Simulation summary

| Formula | Space group | System | Method | Result | experimental value |
|---|---|---|---|---|---|
| MgAg2SiSe4 | I-42m, No. 121 | -3% uniaxial strain along [001] | HSE06 | calculated direct band gap 1.826 eV; energy difference ΔE with respect to the unstrained lattice 2.326 meV per atom; uniaxial stress σ (positive in tension) -0.946 GPa | - |
| RbScTe2 | P63/mmc, No. 194 | - | LDA | calculated direct band gap 1.196 eV | - |
| ZrSe2I2 | C2/m, No. 12 | +2% biaxial strain in the (001) plane, other dimensions held | DD-r²SCANH | calculated direct band gap 2.456 eV | - |
| Cs2LiInCl6 | P-3m1, No. 164 | -0.75% uniaxial strain along [1-100] | HSE06 | calculated direct band gap 5.099 eV; energy difference ΔE with respect to the unstrained lattice 0.109 meV per atom; uniaxial stress σ (positive in tension) -0.159 GPa | - |
| anti-Ruddlesden–Popper Ca4As2O | I4/mmm | - | HSE06 | calculated direct band gap 2.209 eV | - |
| BiNbO4 (bismuth niobate) | C2/c, No. 15 | +1% biaxial strain in the (001) plane | MS1 | calculated direct band gap 3.017 eV | unstrained BiNbO4 (P-1): band gap 3.36 eV (powder, diffuse reflectance) |
| ordered Ga0.5Al0.5As | Pmm2, No. 25 | - | HSE06 | calculated direct band gap 2.015 eV | - |
| In4Al2AsPSb4 | C2 | at 3 GPa | MN12-SX | calculated direct band gap 0.612 eV | - |
| Zr2SnPtSe8 | P3m1 | +2% biaxial strain in the (0001) plane | HSE06+D3(BJ) | calculated direct band gap 0.974 eV; energy difference ΔE with respect to the unstrained lattice 8.674 meV per atom; average in-plane stress (tensile positive) 2.940 GPa | - |
| Ca2LaNbO6 | R3, No. 146 | +2% biaxial strain in the (0001) plane, other dimensions held | r2SCAN | calculated direct band gap 4.239 eV | - |
| ScInF6 | Fm-3m, No. 225 | - | HSE06 | calculated direct band gap 8.303 eV | - |
| ordered Al0.25In0.25Ga0.5P0.75As0.25 | Cm, No. 8 | - | HISS | calculated direct band gap 2.426 eV | - |
| ordered Cs0.25Rb0.25K0.5I | P2/m, No. 10 | at 1 GPa | B1WC | calculated direct band gap 4.974 eV | - |
| Li3AgCl4 | I-42m, No. 121 | - | WC | calculated direct band gap 3.563 eV | - |
| BeZnSe2 | R3m, No. 160 | +2% uniaxial strain along [0001] | LC-ωPBE | calculated direct band gap 7.996 eV | - |
| LiSc2TaO6 | R3, No. 146 | +0.75% biaxial strain in the (0001) plane | GW (G0W0@PBEsol) | calculated direct band gap 6.329 eV | - |
| SnCd4Se5 | I-4 | +2% biaxial strain in the (001) plane | B3LYP | calculated direct band gap 2.480 eV | - |
| Sr3STe2 | I4/mmm, No. 139 | - | HSE06 | calculated direct band gap 2.549 eV | - |
| kesterite Li2CuPS4 | - | - | HSE06 | calculated direct band gap 3.379 eV; directionally averaged hole effective mass (harmonic mean) 1.138 m0 | - |
| 4H-silicon carbide | - | +1.5% shear strain between [0001] and [1-100] | RS-DDH | calculated direct band gap 4.457 eV | unstrained SiC (3C, F-43m): smallest direct gap 5.8 eV (X5v-X1c critical point transition, assigned with band calculation, reflectivity) |
| Y2CN2O2 | P63/mmc, No. 194 | +2.25% uniaxial strain along [0001], other dimensions held | HSE06 | calculated direct band gap 5.148 eV | - |
| K2CdZrO4 | I-4, No. 82 | on the lattice of K2CdTiO4 | GW (G0W0@HSE06) | calculated direct band gap 5.594 eV | - |
| RbBr2 | C2/m | - | HSE06 | calculated direct band gap 3.338 eV | - |
| Li2MgZnH6 | R3 | - | evGW0@r²SCAN | calculated direct band gap 4.919 eV | - |